First-principles data

crystal  space group  system  experiment  functional  remark  result
CoNi3SiGe  P3m1  at 9 GPa  -  DFT (PBEsol)  -  theoretical electronic band gap 0.00 eV
CsCdCO3H  #187  -  -  r2SCAN meta-GGA  doubtful  hole eff. mass (directional harmonic avg.) 3.751 mₑ
MoCo2Ni  #119  -  -  r2SCAN meta-GGA  -  net magnetization 0.64 μ_B/atom
Ba2PbZr3O9  #5  -  -  r2SCAN meta-GGA  -  cell parameter a 10.27 Å; lattice parameter b 5.967 Å; c lattice constant 7.263 Å; crystal density 6.713 g/cm^3; average nearest-neighbour interatomic distance 2.197 Å; angle between the a and c axes of the conventional cell 90.09 deg
Fe6Si  #166  no spin  -  DFT-LDA  -  average DOS within approximately ±0.2 eV of the Fermi level 2.714 states/eV per atom
Rh3Ni4  #12  -  -  DFT-LDA  -  average DOS within approximately ±0.2 eV of the Fermi level 1.867 states/eV per atom
C2N2Se  #64  -  C2N2Se (Pbca): volume 18.94 Å³/atom (200 K, diffraction)  MACE-MPA-0+D3(BJ) (machine-learned potential)  -  cell volume per atom 21.9 Å^3/atom
AuPbAs  #198  -  -  DFT (PBEsol)  -  cell volume per atom 23.2 Å^3/atom
Na2ZnSiSe4  I-4  at 2 GPa  -  PET-MAD-S 1.6 (machine-learned potential)  -  cell volume per atom 23.8 Å^3/atom
Sr2MgAl7  #115  -  -  DFT-LDA  -  cell volume per atom 21.7 Å^3/atom
ScZrP2  #227  -  -  MS-B86bl  -  average DOS within approximately ±0.4 eV of the Fermi level 0.345 states/eV per atom
Cu4AuIn  C2/m  -  -  r²SCAN-L  doubtful: it includes the strain energy of another functional's geometry  ΔHf 0.00 eV per atom
LuOBr  #59  on the lattice of ScOBr  -  DSH  -  theoretical electronic band gap 6.82 eV
Sr2BaBN3  #123  -  -  MACE-MPA-0 (machine-learned potential)  without LO-TO splitting  ω_max(Γ) 1618 1/cm
Fe4CoAl2  #166  -  -  DFT-LDA  -  ΔHf -0.29 eV per atom
Ti2IrPtNi2Ga2  #115  -  -  HSE06 hybrid DFT  -  ΔHf -0.77 eV per atom